DFT results

Q: What does optB88-vdW give for K2NiF4-type Ba2SnO4 ((001) in-plane biaxial strain of +1.6%, no out-of-plane cell relaxation)?
A: The strain energy Es is 5.701 meV per atom and the direction-averaged in-plane stress σip (positive for tension) is 3.171 GPa.

Task: estimate the DFT-PBEsol result for Ti2ZrNi4Sb4 (space group #121) (+1.5% shear deformation between [100] and [001]) (remark: without LO-TO splitting).
Answer: highest-frequency Γ mode without LO–TO splitting 279 cm⁻¹

Q: What does DFT-PBEsol give for PdLiIn2 (space group #225)?
A: The electronic DOS in a window of about ±0.2 eV centered on the Fermi energy is 0.265 states/eV per atom, the mean Fermi speed is 10.37 10⁵ m/s, the Drude plasma energy ħω_p averaged over directions is 6.801 eV and the orientation-averaged ρλ product is 12.30 10⁻¹⁶ Ω m².

Q: What does AM05 give for B3P2Sb (space group #44) (at p = 2 GPa)?
A: The atomic volume is 13.4 Å^3/atom.

Q: What does DFT-r2SCAN give for VRhGa (space group #107)?
A: The (ρλ)_ab is 13.85 10⁻¹⁶ Ω m² and the ρλ product along [001] is 7.853 10⁻¹⁶ Ω m².

Q: What does DFT-r2SCAN give for Rb4AuBr3 (space group Cmmm) (remark: doubtful)?
A: The conduction-band effective mass is 0.85 m0.

Q: What does DFT-PBEsol give for Ta3MoAsP3 (space group #38)?
A: The atomic volume is 15.5 Å^3/atom.

Task: estimate the PET-MAD-S 1.6+D3(BJ) (machine-learned potential) result for SrN3Br (space group #11).
Answer: bulk modulus B 43 GPa

Task: estimate the DFT-PBEsol result for KTlIn2F4 (space group #6).
Answer: formation enthalpy -1.92 eV/atom

Q: What does DFT-r2SCAN give for ordered In0.8Ga0.2As0.4Sb0.6 (space group #160)?
A: The formation enthalpy is -0.27 eV/atom.

Task: estimate the DFT-HSE06 result for Au3In (space group #139).
Answer: electronic DOS in a window of about ±0.2 eV centered on the Fermi energy 0.263 states/eV per atom and mean Fermi speed 13.40 10⁵ m/s

Task: estimate the RS-DDH result for wurtzite GaP (space group P63mc) (at 1 GPa).
Answer: theoretical Eg 2.12 eV
In the lab, GaP (P63mc) shows a band gap of 2.19 eV (nanostructure, film, 10 K, photoluminescence excitation).

Task: estimate the DFT-r2SCAN result for delafossite LaCuO2 (space group #166) (+2.4% equibiaxial strain in (0001)).
Answer: atomic volume 18.6 Å^3/atom
In the lab, unstrained LaCuO2 (R-3m) shows a volume of 18.10 Å³/atom (diffraction).

Q: What does PET-OMAD-S (machine-learned potential) give for Ru4As6BiP (space group #8)?
A: The polycrystalline shear wave velocity is 3.188 km/s and the Debye temperature from elastic constants is 408.6 K.

Task: estimate the r2SCANh result for LaN (space group F-43m).
Answer: theoretical minimum direct band gap 3.146 eV

Q: What does r2SCAN+SOC give for V2Ru3Ir3 (space group #187)?
A: The formation enthalpy is -0.36 eV/atom.